{"compound": "CdCl2", "system": "sheet", "method": "HSE06", "electron affinity [eV]": 3.66}
{"compound": "cubic Mn3Ga", "space_group": "Fm-3m", "system": "spins ferromagnetic", "method": "MS2", "net magnetic moment [μB per atom]": 1.00, "experimental value": "Mn3Ga (cubic D0_3, Fm-3m): saturation moment per atom = 0.133 μB (film, 300 K, on V-buffered MgO, possible atomic disorder)"}
{"compound": "MoTaSTe3", "space_group": "P3m1, #156", "method": "PBE", "remark": "doubtful: it includes the strain energy of another functional's geometry", "formation energy [eV per atom]": -0.44}
{"compound": "bismuth scandate", "space_group": "P3m1, #156", "method": "SevenNet-l3i5 (machine-learned potential)", "volume [Å³ per atom]": 13.7, "experimental value": "BiScO3 (C2): volume = 13.73 Å³/atom (diffraction)"}
{"compound": "Cu-Co compound Cu5Co3", "space_group": "P-6m2, #187", "system": "under 12 GPa pressure", "method": "PBEsol", "net magnetic moment [μB per atom]": 0.59}
{"compound": "Sr2YInTe5", "space_group": "Cmc21", "method": "PET-OMAD-S (machine-learned potential)", "lowest optical phonon at the zone centre (negative if imaginary) [cm⁻¹]": 31.37}
{"compound": "In-Cu-Au-Sn compound InCuAu2Sn2", "space_group": "Immm, #71", "method": "PBE", "volume [Å³ per atom]": 21.1}
{"compound": "NbOS", "space_group": "Cmmm, #65", "system": "under 3 GPa pressure", "method": "PBE", "longest distance from O to its first shell of neighbours [Å]": 2.094, "change in volume [%]": -1.827}
{"compound": "tin monoxide", "space_group": "P6_3mc, #186", "method": "SevenNet-0 (machine-learned potential)", "remark": "doubtful: it includes the strain energy of another functional's geometry", "energy relative to the Cmce structure [meV/atom]": 301.2}
{"compound": "vanadium tantalum carbide VTaC2", "space_group": "P-6, #174", "method": "PBE", "volume [Å³ per atom]": 11.0}
{"compound": "cubic strontium fluoride", "system": "(110) biaxial strain, ε = -0.8%", "method": "PBE+D3(BJ)", "volume [Å³ per atom]": 16.1, "experimental value": "unstrained SrF2 (Fm-3m): volume = 15.54 Å³/atom (diffraction)"}
{"compound": "GeBiSbTe4", "system": "isolated sheet, under an in-plane biaxial strain of +2%", "method": "HSE06@PBE", "remark": "doubtful: the k-points may have missed a band edge, or a crossing of bands", "ionization potential [eV]": 5.61}
{"compound": "Al4NP2As", "space_group": "R3m", "method": "PBE", "lowest optical phonon at the zone centre (negative if imaginary) [cm⁻¹]": 70.69}
{"compound": "Na3HF2", "space_group": "C2/m, #12", "system": "uniaxial [100] strain of +1.6%, laterally clamped", "method": "PET-OMAD-S (machine-learned potential)", "energy relative to the unstrained cell [meV/atom]": 0.724, "uniaxial stress, positive in tension [GPa]": 1.107}
{"compound": "HfSi2GeO8", "space_group": "P-1, #2", "method": "mBJ", "hole mass (harmonic mean over directions) [m_e]": 1.843}
{"compound": "SiGeO4", "space_group": "Cmmm", "system": "-0.75% biaxial strain in the (001) plane", "method": "PBEsol", "longest distance from O to its first shell of neighbours [Å]": 1.907, "strain normal to the (001) plane [%]": 0.445}
{"compound": "SnSi5Ge6", "space_group": "Pm, #6", "system": "uniaxial strain ε = -0.8% along [100]", "method": "PW91", "computed smallest direct gap [eV]": 0.341}
{"compound": "tantalum niobium nitride TaNbN2", "space_group": "P-6, #174", "method": "rev-vdW-DF2", "computed band gap [eV]": 0.00}
{"compound": "Heusler TiCo2Mn", "method": "PBEsol", "formation energy [eV per atom]": -0.26}
{"compound": "barium titanium tin oxide Ba2TiSnO6", "space_group": "P4/mmm, #123", "system": "(001) biaxial strain, ε = +1%", "method": "BLYP", "computed band gap [eV]": 0.78}
{"compound": "MoSSe", "space_group": "P-6m2, #187", "system": "(0001) biaxial strain, ε = -0.8%", "method": "PBE+D3(BJ)", "lattice constant a [Å]": 3.185, "lattice constant c [Å]": 12.44, "density [g/cm³]": 6.293, "mean distance to the nearest neighbour [Å]": 2.459, "shortest distance from Se to its first shell of neighbours [Å]": 2.511, "longest distance from Se to its first shell of neighbours [Å]": 2.511}
{"compound": "rock-salt rubidium bromide", "space_group": "Fm-3m, #225", "system": "under 1 GPa pressure", "method": "PBE+SOC", "mean electron effective mass [electron masses]": 0.37}
{"compound": "mercuric fluoride", "space_group": "Fm-3m, #225", "system": "under 10 GPa pressure", "method": "PBEsol", "remark": "without LO-TO splitting", "highest zone-center phonon frequency [cm⁻¹]": 280}
{"compound": "K3W2OBr10", "space_group": "I4/mmm", "method": "PBEsol", "volume [Å³ per atom]": 30.1}
{"compound": "GeSe2", "system": "sheet, +3.2% biaxial strain in its plane", "method": "PBE+D3", "lowest optical phonon at the zone centre (negative if imaginary) [cm⁻¹]": 89.50}
{"compound": "Cd2SeTe", "space_group": "R-3m", "system": "+4.5% shear strain between [1-100] and [0001]", "method": "r²SCAN", "density of states within about 0.2 eV of the Fermi level [states/eV per atom]": 0.225, "mean Fermi velocity [10⁵ m/s]": 4.131, "energy relative to the unstrained cell [meV/atom]": 5.019, "shear stress [GPa]": 1.413}
{"compound": "CaMg2AsBi", "space_group": "P3m1, #156", "method": "PET-OMAD-S (machine-learned potential)", "formation energy [eV per atom]": -0.73}
{"compound": "yttrium gallium oxide YGaO3", "space_group": "R3c, #161", "method": "MACE-MPA-0 (machine-learned potential)", "formation energy [eV per atom]": -2.80}
{"compound": "CdZnSSe", "space_group": "R3m, #160", "system": "biaxially strained by +1% in the (0001) plane, cell otherwise fixed", "method": "PBEsol", "remark": "without LO-TO splitting", "highest zone-center phonon frequency [cm⁻¹]": 269}
{"compound": "SrCaMg4", "space_group": "P63mc", "system": "-4.5% biaxial strain in the (0001) plane", "method": "PBEsol", "lattice constant a [Å]": 6.026, "lattice constant c [Å]": 10.47, "density [g/cm³]": 2.269, "mean distance to the nearest neighbour [Å]": 3.198, "shortest distance from Mg to its first shell of neighbours [Å]": 2.990, "longest distance from Mg to its first shell of neighbours [Å]": 3.160}
{"compound": "BST50", "space_group": "Cm, #8", "system": "(001) biaxial strain, ε = +3%", "method": "PBE", "volume [Å³ per atom]": 13.3}
{"compound": "zirconium hafnium nitride ZrHfN2", "space_group": "Pmmn, #59", "method": "PBE", "volume [Å³ per atom]": 11.9}